DFT-PBE gives YSc2N3 in C2/m a lattice parameter a of 17.06 Å, a cell length b of 3.286 Å, a lattice parameter c of 5.706 Å, a mass density of 4.865 g/cm³, an average nearest-neighbor distance of 2.273 Å and an angle between the a and c axes of the conventional cell of 109.5 degrees.
SevenNet-0 (machine-learned potential) gives the neutral point defect Lu_i in La3LuO6 in Cm (30-atom supercell, elemental reference states) an E_form of 3.55 eV.
DFT (LDA) predicts that InGaAlAs3 in P3m1 has a compression modulus of 70 GPa.
DFT (LDA) predicts that the (010) surface of Mo2AsP in Pmc21 (6.4 Å film) has a WF of 3.78 eV.
DFT-r2SCAN gives Se substituting for S in CuS2 in Pa-3 (1 in 16) (remark: doubtful: it includes the strain energy of another functional's geometry) a substitution energy of 0.24 eV.
DFT-PBE predicts that LaTiO3 in I4/mcm has an atomic volume of 12.4 Å³ per atom. In the lab, LaTiO3 (Pm-3m) shows a volume of 12.05 Å³/atom (diffraction).
HSE06@PBE predicts that cristobalite-like GeSe2(110) in I-42d (12.2 Å slab) has a calculated direct band gap of 2.395 eV. Experiment gives bulk GeSe2 (P21/c) a band gap of 2.5 eV (crystalline).
DFT-PBEsol gives the (11-20) surface of TiSiC2 in P3m1 (9.7 Å film) a VBM depth below vacuum of 4.31 eV.
DFT-PBEsol gives the point defect As_Te (next to 2 Mo and 1 Re) in MoReS2Te2 in Imm2 (dopant: As, 12.5%) a DOS within ~0.4 eV of EF of 0.351 states/eV per atom.
PET-MAD-S 1.6 (machine-learned potential) predicts that Ba4HgCdSn2(10-10) in R-3m (6.9 Å slab) has a surface energy per unit area of 0.52 J m-2.
MACE-MPA-0 (machine-learned potential) predicts that Cs4BaNa7 in P-3m1 has a compression modulus of 3 GPa.
DFT-r2SCAN predicts that P substituting for S (site 3 of 4) in NbMo3S8 in Pmm2 (6.25% P) (remark: doubtful) has a DOS within ~0.4 eV of EF of 0.323 states/eV per atom.